{"compound": "GaInSeTe", "space_group": "P-6m2", "system": "(0001) biaxial strain, ε = +0.5%", "method": "PBE+D3(BJ)", "average volume per atom [Å³/atom]": 29.8}
{"compound": "intermetallic Co4Ag3Al7", "space_group": "P3m1", "method": "SevenNet-l3i5 (machine-learned potential)", "average volume per atom [Å³/atom]": 14.8}
{"compound": "AlAs4Ga3N8", "space_group": "P3m1", "method": "PBEsol", "average volume per atom [Å³/atom]": 13.8}
{"compound": "LiNaO2 (lithium sodium oxide)", "space_group": "P4/mmm", "method": "PBEsol", "average volume per atom [Å³/atom]": 10.9}
{"compound": "SnCdSe2", "space_group": "P4/mmm", "method": "PBEsol", "average volume per atom [Å³/atom]": 24.2}
{"compound": "AlAsInP", "space_group": "Pmm2", "system": "at 0.5 GPa", "method": "SCAN", "average volume per atom [Å³/atom]": 23.8}
{"compound": "2H-CSi", "system": "[1-100] axis strained uniaxially by +1.2%", "method": "GFN1-xTB (tight binding)", "average volume per atom [Å³/atom]": 11.4, "experimental value": "unstrained CSi (P63mc): volume = 10.34 Å³/atom (diffraction)"}
{"compound": "YAl4N5 (yttrium aluminum nitride)", "space_group": "I4/mmm", "method": "PET-OMat-S (machine-learned potential)", "average volume per atom [Å³/atom]": 10.1}
{"compound": "TiO2", "space_group": "P3221", "method": "PET-OMAD-S (machine-learned potential)", "average volume per atom [Å³/atom]": 19.6, "experimental value": "TiO2 (P42/mnm): volume = 10.41 Å³/atom (diffraction)"}
{"compound": "InGaAl2O6 (indium gallium aluminum oxide)", "space_group": "R3", "method": "SevenNet-0 (machine-learned potential)", "average volume per atom [Å³/atom]": 10.1}
{"compound": "Ti2Ga2SnGe (titanium gallium tin germanide)", "space_group": "P4mm", "system": "[110] axis strained uniaxially by -1%", "method": "PBEsol", "average volume per atom [Å³/atom]": 17.5}
{"compound": "Bi2MnFeO6 (bismuth manganese iron oxide)", "space_group": "R3", "system": "(0001) biaxial strain, ε = +3%", "method": "PBEsol", "average volume per atom [Å³/atom]": 11.9}
{"compound": "CdZnO2 (cadmium zinc oxide)", "space_group": "P3m1", "method": "rSCAN", "average volume per atom [Å³/atom]": 14.0}
{"compound": "Cd3SeTe2", "space_group": "P3m1", "system": "[0001] axis strained uniaxially by -2.4%", "method": "PET-MAD-S 1.6 (machine-learned potential)", "average volume per atom [Å³/atom]": 32.8}
{"compound": "CsCl-type RuZr", "method": "r²SCAN", "average volume per atom [Å³/atom]": 17.3, "experimental value": "volume = 17.21 Å³/atom (diffraction)"}
{"compound": "CCr2N2Nb", "space_group": "P3m1", "method": "r²SCAN", "average volume per atom [Å³/atom]": 9.1}
{"compound": "MoW3S8 (molybdenum tungsten sulfide)", "space_group": "R3m", "system": "(0001) biaxial strain, ε = -1.5%", "method": "LDA", "average volume per atom [Å³/atom]": 16.5}
{"compound": "Co3NiSi8 (cobalt nickel silicide)", "space_group": "I4/mmm", "system": "[110] axis strained uniaxially by +1.5%", "method": "PET-OMat-S (machine-learned potential)", "average volume per atom [Å³/atom]": 12.9}
{"compound": "TaNb3As2Bi2", "space_group": "Pmm2", "system": "+3% uniaxial strain along [001]", "method": "LDA", "average volume per atom [Å³/atom]": 19.9}
{"compound": "Cd7S2Se5", "space_group": "R3m", "method": "PBE", "average volume per atom [Å³/atom]": 28.7}
{"compound": "LuNbO8ScTa", "space_group": "P2", "system": "(010) biaxial strain, ε = +1.5%", "method": "PBEsol", "average volume per atom [Å³/atom]": 12.1}
{"compound": "HfCoNiSi2 (hafnium cobalt nickel silicide)", "space_group": "I-4m2", "system": "(110) biaxial strain, ε = +1.2%", "method": "PET-OMat-S (machine-learned potential)", "average volume per atom [Å³/atom]": 13.6}
{"compound": "InGa3O6 (indium gallium oxide)", "space_group": "R3", "method": "r²SCAN", "average volume per atom [Å³/atom]": 10.3}
{"compound": "TaVN2 (tantalum vanadium nitride)", "space_group": "P-6", "method": "MACE-MPA-0 (machine-learned potential)", "average volume per atom [Å³/atom]": 10.0}
{"compound": "C3N4Ti7", "space_group": "I4mm", "system": "(001) biaxial strain, ε = +3%", "method": "PBEsol", "average volume per atom [Å³/atom]": 10.0}
{"compound": "zinc-blende GaN", "space_group": "F-43m", "system": "(110) biaxial strain, ε = -2.4%", "method": "PW91", "average volume per atom [Å³/atom]": 11.7, "experimental value": "unstrained GaN (P63mc): volume = 11.52 Å³/atom (diffraction)"}
{"compound": "Ge3Sn", "space_group": "P-3m1", "method": "PBEsol", "average volume per atom [Å³/atom]": 25.6}
{"compound": "B8 BaO", "method": "r²SCAN", "average volume per atom [Å³/atom]": 20.5}
{"compound": "WMoSe4 (tungsten molybdenum selenide)", "space_group": "P-6m2", "system": "(0001) biaxial strain, ε = -1.2%", "method": "GFN1-xTB (tight binding)", "average volume per atom [Å³/atom]": 18.9}
{"compound": "In5P4As", "space_group": "R3m", "method": "LDA", "average volume per atom [Å³/atom]": 25.5}
{"compound": "CdSe3Te4Zn6", "space_group": "R3m", "method": "LDA", "average volume per atom [Å³/atom]": 25.7}
{"compound": "GeSi7", "space_group": "Pmm2", "system": "at 4 GPa", "method": "LDA", "average volume per atom [Å³/atom]": 19.1}